Calculated properties

formula & space group & system & theory & remark & result & experimental value \\
\hline
ordered Hf0.75Ti0.25P & P3m1 & - & BEEF-vdW & - & N(E) within ~0.2 eV of EF 0.304 states/eV per atom & - \\
Pd8In & I4/mmm & - & MS-B86bl & - & N(E) within ~0.2 eV of EF 1.123 states/eV per atom & - \\
Ba4HfSn2RuO12 & R-3m & - & r²SCAN & - & harmonic average of the effective mass of holes over crystal directions 4.505 m₀; largest atomic spin magnetic moment 1.480 μB & - \\
CO2 & Pnma & started as Pnma & RPA@r2SCAN & - & heat of formation -1.37 eV atom⁻¹ & - \\
FeGe2 & C2/m & - & HSE06 & - & calculated energy gap 0.00 eV & FeGe2 (I4/mcm): band gap = 0 eV (metallic, no gap) \\
Cu4Ge2Se3S3 & Pmm2 & Pmm2 order with 50% unlike pairs & LDA & doubtful: it includes the strain energy of another functional's geometry & total energy with respect to the Pmm2 configuration with 56% unlike-atom pairs 61.24 meV atom⁻¹ & - \\
Cu4Al4Se7S & Imm2 & - & PBEsol & - & heat of formation -0.62 eV atom⁻¹ & - \\
SrCuGe & P6_3/mmc & - & PBEsol & - & N(E) within ~0.2 eV of EF 0.803 states/eV per atom; arithmetic mean of the Voigt and Reuss shear moduli 28.21 GPa; Hill-averaged Young's modulus 73.02 GPa; elastic constant C11 110.0 GPa; elastic constant C12 63.34 GPa; elastic constant C13 30.06 GPa & - \\
Cu2GaScO4 & P-3m1 & - & SevenNet-l3i5 (machine-learned potential) & - & compression modulus 145 GPa & - \\
SrNi2P2 & I4/mmm & - & SevenNet-l3i5 (machine-learned potential) & - & compression modulus 60 GPa & - \\
ordered Co2Si0.5Ge0.5 & Pmn2_1 & - & r2SCAN+rVV10 & - & total magnetic moment per atom 0.53 μB per atom & - \\
Ag2PdSn & P2_1/m & sheared by +4.5% between the [010] and [100] axes & PBEsol & - & N(E) within ~0.2 eV of EF 0.350 states/eV per atom; ΔE vs. the undeformed cell 1.396 meV atom⁻¹; shearing stress 0.618 GPa & - \\